Computed values

According to HSE06, RhPS (P213) has a computed energy band gap of 2.30 eV. According to r²SCAN+D3(BJ), InAlSe3 (R3m) has a computed energy band gap of 1.53 eV. At the HSE06 level, LaYMg5Cd (P4/mmm) shows a computed energy band gap of 0.00 eV. At the HSE12 level, the (11-20) surface of PtPd (P-6m2) (12.2 Å film) shows a computed energy band gap of 0.00 eV. According to HSE06, Zr4Ru (R-3m) has a computed energy band gap of 0.00 eV. According to HISS, Ca2V2O7 (110) (C2/m) (thickness t = 5.6 Å) has a computed energy band gap of 5.68 eV. As measured, bulk Ca2V2O7 (P-1) has a band gap of 2.67 eV (powder, UV-visible absorption edge). According to HSE06, Ru2GeSn (110) (P4/mmm) (thickness t = 4.4 Å) has a computed energy band gap of 0.00 eV. According to PBEsol+DMFT, Zr2CrZn (110) (P4/mmm) (thickness t = 9.2 Å) has a computed energy band gap of 0.00 eV. At the HSE06 level, Ca2Rh (101) (I4/mcm) (thickness t = 4.6 Å) shows a computed energy band gap of 0.00 eV. At the PBEsol level, Ru5Co (10-10) (R32) (thickness t = 5.3 Å) (remark: doubtful) shows a computed energy band gap of 0.00 eV. At the HSE06 level, a thin (100)-oriented layer of HfZrTa2Si2 (around 8 angstroms thick, outermost tantalum swapped out for molybdenum) shows a computed energy band gap of 0.00 eV. At the PBEsol level, ThCr2Si2-type BaRu2As2 (101) (thickness t = 3.9 Å) (remark: doubtful: the gap is so narrow that the bands may be crossed or inverted) shows a computed energy band gap of 0.05 eV. Measurements on bulk BaRu2As2 (I4/mmm) find a band gap of 0 eV (a metal, no gap). At the LDA (VWN) level, LiI (110) (Fm-3m) (thickness t = 6.3 Å) shows a computed energy band gap of 3.09 eV. In experiments on bulk LiI (Fm-3m), the band gap is 5.9 eV. According to HSE12, MgCdSSe (Pm) has a computed energy band gap of 2.80 eV. According to HSE06, Au6Sn3Bi (100) (Cmc21) (thickness t = 9.3 Å) has a computed energy band gap of 0.00 eV. According to PBEsol+DMFT, Sr3Cr2O8 (C2) has a computed energy band gap of 0.00 eV.